DFT results

## Mg5S2Te4Zn in P3m1, -1.2% biaxial strain in the (0001) plane
PET-MAD-S 1.6 (machine-learned potential) results
volume: 28 Å³ per atom

## GaRhTi in P6_3/mmc
OFR2 results
volume: 14 Å³ per atom

## AsAuCa in P6_3mc
BEEF-vdW results
volume: 24 Å³ per atom

## Cd2Hg2Se3Te in Pm
PBEsol results
volume: 30 Å³ per atom

## Al4AsP3 in Pmm2
LDA results
volume: 21 Å³ per atom

## CoPd5 in P-62m
MEAM (force field) results
volume: 14 Å³ per atom

## Cl4Cs2F2Ge in I4/mmm, +2% biaxial strain in the (001) plane
SevenNet-l3i5 (machine-learned potential) results
volume: 31 Å³ per atom

## AgCu3Ni in Imm2, -3% biaxial strain in the (001) plane
EAM (force field) results
volume: 13 Å³ per atom

## AuInSe2 in R3m
LAK results
volume: 25 Å³ per atom

## Mo4Ta3 in R3m
MS2 results
volume: 16 Å³ per atom

## CrF6Y in Fm-3m
r2SCAN results
volume: 17 Å³ per atom

## Fe3VZr2 in R-3m, at 12 GPa
MACE-MPA-0 (machine-learned potential) results
volume: 14 Å³ per atom

## C15 Co2Nb in Fd-3m
r2SCAN results
volume: 12 Å³ per atom
experiment: volume 12.95 Å³/atom (diffraction)

## TlCdRhCl6 in P312, +0.5% biaxial strain in the (10-10) plane
HISS+SOC results
volume: 29 Å³ per atom

## MgZr2Rh in P4mm, +0.5% uniaxial strain along [110]
r2SCAN results
volume: 20 Å³ per atom

## Eu2Ag2Al in Immm
SevenNet-0 (machine-learned potential) results
volume: 26 Å³ per atom

## La6N2Se3S in C2
PET-OMat-S (machine-learned potential) results
volume: 25 Å³ per atom

## Al2In2PAsSb2 in Cm, -1.5% uniaxial strain along [100]
PBEsol results
volume: 28 Å³ per atom

## Ag3Au3Hf2Zn3Zr in Imm2
r2SCAN results
volume: 17 Å³ per atom

## Al4NbRu5 in P4/mmm
revTPSS results
volume: 14 Å³ per atom

## ordered Si0.5Sn0.5 in Pmma
vdW-DF-C09 results
volume: 27 Å³ per atom

## AlN3Sc2 in Immm, -1% uniaxial strain along [001]
r2SCAN results
volume: 10 Å³ per atom

## HgK2Se4Sn in I-42m
r²SCAN+rVV10 results
volume: 28 Å³ per atom
experiment: volume 28.27 Å³/atom (diffraction)

## GeMg2N4Sn in Pmn2_1, -1.5% uniaxial strain along [100]
PET-OMat-S+D3(BJ) (machine-learned potential) results
volume: 13 Å³ per atom

## wolframite-type scandium tantalate in P2/c
r2SCAN results
volume: 12 Å³ per atom

## KOSbSr2 in P4/mmm
ωB97X results
volume: 27 Å³ per atom

## Co2MgSi2Sr in P-3m1
PET-OMat-S (machine-learned potential) results
volume: 17 Å³ per atom

## AuPdZr4 in P4/mmm
r²SCAN+D3(BJ) results
volume: 20 Å³ per atom

## Mo3Sb2Ta3 in R32
PBEsol results
volume: 17 Å³ per atom

## AsGa2In2P3 in Pm
PBEsol results
volume: 23 Å³ per atom

## IrMoZn in P4mm
r²SCAN+SOC results
volume: 14 Å³ per atom

## CdPbS3Sn in Pmn2_1
r2SCAN results
volume: 24 Å³ per atom